At the r2SCAN, of the electrons alone, at long wavelengths level, wolframite-type ScTaO4 shows a refractive index of 2.159 and a birefringence of 0.099.
According to HSE06, of the electrons alone, at long wavelengths, Mg2GeO4 (P4122) has a refractive index of 1.749 and a birefringence of 0.007. When Mg2GeO4 (Fd-3m) is measured, the refractive index is 1.769 (powder, at 589 nm, grain immersion in white light).
At the HSE06, on the structure from r2SCAN+U, of the electrons alone, at long wavelengths level, NiTa2O6 (P42/mnm) shows a refractive index of 2.192 and a birefringence of 0.101.
At the HSE06, on the structure from r2SCAN+U, of the electrons alone, at long wavelengths level, NaBa8Cu3(AsO4)7(SO4) (P1) shows a refractive index of 1.647 and a birefringence of 0.038.
According to HSE06, on the structure from r2SCAN, of the electrons alone, at long wavelengths, CaAg3F6 (Cmmm) has a refractive index of 1.776 and a birefringence of 0.223.
According to HSE06, of the electrons alone, at long wavelengths, GdLuGaAlO6 (P-1) has a refractive index of 1.980 and a birefringence of 0.028.
According to HSE06, on the structure from r2SCAN, of the electrons alone, at long wavelengths, Sr4La2Bi2Mg3NiTa4O24 (P-1) has a refractive index of 2.062 and a birefringence of 0.058.
According to r2SCAN, of the electrons alone, at long wavelengths, La2SiO5 (P21/c) has a refractive index of 1.906 and a birefringence of 0.041. In experiments on La2SiO5 (P21/c), the refractive index is 1.875 (at 589 nm, greatest principal value).
According to r2SCAN, of the electrons alone, at long wavelengths, Rb4Tl2PbHg8CdS16 (F222) has a refractive index of 2.398 and a birefringence of 0.572.
At the HSE06, of the electrons alone, at long wavelengths level, Ca5Al6V4O24 (I4122) shows a refractive index of 1.841 and a birefringence of 0.015.
According to HSE06, on the structure from r2SCAN, of the electrons alone, at long wavelengths, Li15MnO7N (Pm) has a refractive index of 1.796 and a birefringence of 0.053.
According to HSE06, of the electrons alone, at long wavelengths, Mg3Al4O9 (P-1) has a refractive index of 1.698 and a birefringence of 0.005.